Computed values

According to GGA-PBEsol, GaAlNP(112̄0) [P3m1] (7.0 Å thin film) has a calculated Eg^dir of 1.073 eV.
At the HSE06@PBE level, a two-dimensional structure of BaSnF₄ [P4/nmm] (1-layer slab) shows a calculated Eg^dir of 5.566 eV.
At the HSE06@PBE level, ordered K₂Se₀.₅Te₀.₅ [R3̄m] shows a calculated Eg^dir of 2.808 eV.
According to r²SCAN, BaTeO₃ [P2₁/m] has a calculated Eg^dir of 3.156 eV. In experiments on it, the smallest direct gap is 3.8 eV (powder, diffuse reflectance).
According to HSEsol, zincblende ZnTe has a calculated Eg^dir of 1.856 eV. In the lab, ZnTe (F-43m) shows a band gap of 2.2 eV (sphalerite).
According to PBEsol0, double perovskite Ba₂ZnMoO₆ has a calculated Eg^dir of 4.318 eV.
At the WC level, ordered Mg₀.₅Cd₀.₅Cl₂ [C2/m] shows a calculated Eg^dir of 3.957 eV.
According to LDA, a two-dimensional structure of tungstenite (WS₂) [P6₃/mmc] (1-layer slab) has a calculated Eg^dir of 1.867 eV. As measured, bulk WS2 (P63/mmc) has a smallest direct gap of 1.97 eV (spectroscopic ellipsometry).
According to revPBE+D3, the (110) surface of chalcopyrite CuInSe2 [I-42d] (6.1 Å film) has a calculated Eg^dir of 0.980 eV. As measured, bulk CuInSe2 (I-42d) has a band gap of 1.04 eV (298 K).
According to PBE+D3, ordered AgIn₀.₅Ga₀.₅Se₂ [I4̄] has a calculated Eg^dir of 0.187 eV. In experiments on AgIn0.5Ga0.5Se2 (alloy, I-42d), the band gap is 1.4 eV (optical transmission edge).
According to PBE+D3(BJ), a two-dimensional structure of ordered InTe₀.₅Se₀.₅ [Cm] (2 layers thick) has a calculated Eg^dir of 0.953 eV.
At the HSE06 level, vacancy-ordered double perovskite Cs₂TiCl₆(111) (5.9 Å thin film) shows a calculated Eg^dir of 3.774 eV.
At the PBE0@PBE level, cubic BAs(110) [F4̄3m] (13.5 Å thin film) shows a calculated Eg^dir of 2.998 eV. When bulk BAs (F-43m) is measured, the smallest direct gap is 4.12 eV (298 K, ellipsometry).
At the r²SCAN+D3(BJ) level, rhombohedral Sb₂Te₃ [R3̄m] shows a calculated Eg^dir of 0.287 eV.
At the r²SCAN level, Cs₄CdAsP(112̄0) [R3m] (9.3 Å thin film) shows a calculated Eg^dir of 0.702 eV.
According to GGA-PBE, clinoenstatite-type MgGeO₃ has a calculated Eg^dir of 2.653 eV. In the lab, MgGeO3 (Pbca) shows an optical gap of 5.68 eV (polycrystal, 295 K, diffuse reflectance).
According to LDA, AlTaO₄ [C2/m] has a calculated Eg^dir of 4.303 eV.
According to LDA, ordered BeCd₀.₅Zn₀.₅Te₁.₅Se₀.₅(010) [Cm] (4.1 Å thin film) has a calculated Eg^dir of 2.796 eV.
According to HSE06, GeSiN₂O(001) [P2₁] (14.4 Å thin film) has a calculated Eg^dir of 4.503 eV.
According to GGA-PBEsol, the (112̄0) surface of cadmoselite (CdSe) (6.5 Å thin film) has a calculated Eg^dir of 1.768 eV. In the lab, bulk CdSe (P63mc) shows a band gap of 1.74 eV (300 K).
According to GGA-PBE, CSi₂(100) [Imm2] (8.0 Å thin film) (remark: doubtful: the gap is so narrow that the bands may be crossed or inverted) has a calculated Eg^dir of 0.316 eV.
At the revTPSS level, a two-dimensional structure of tetragonal BiOCl (1-layer slab) shows a calculated Eg^dir of 3.522 eV. As measured, bulk BiOCl (P4/nmm) has a smallest direct gap of 3.5 eV (298 K, optical absorption).
According to HSE06@PBE, MgSiN₂(112̄0) [P3m1] (10.8 Å thin film) has a calculated Eg^dir of 2.988 eV. Experimentally, MgSiN2 (Pna21) has a smallest direct gap of 6.35 eV (film, optical transmittance).
At the vdW-DF2 level, matlockite-type SrFCl(100) [P4/nmm] (4.2 Å thin film) shows a calculated Eg^dir of 5.831 eV.
At the PW91 level, HfNF [F-43m] shows a calculated Eg^dir of 4.234 eV.
At the GGA-PBE level, AlPO₄ [I4̄] shows a calculated Eg^dir of 5.775 eV.
According to LDA, the (110) surface of zinc-blende SiGe [F-43m] (9.8 Å film, hydrogen-capped) has a calculated Eg^dir of 1.046 eV.
According to PW91, a (110) thin film of LiCl (with a thickness of about 7 Å) has a calculated Eg^dir of 5.095 eV.
At the HSE06@PBE level, the (010) surface of Ga2AlPAs2 [Imm2] (17.8 Å film) shows a calculated Eg^dir of 2.123 eV.
According to PBE0@PBE, akimotoite (MgSiO₃) has a calculated Eg^dir of 8.393 eV. Measurements on MgSiO3 (enstatite, Pbca) find a band gap of 8.8 eV (300 K, normal-incidence specular reflectance).
At the PBE0@PBE level, Cd₂PI(112̄0) [P3m1] (4.3 Å thin film) shows a calculated Eg^dir of 4.070 eV.
According to GGA-PBE, β-CsCl has a calculated Eg^dir of 5.063 eV. When CsCl (Pm-3m) is measured, the band gap is 8.3 eV.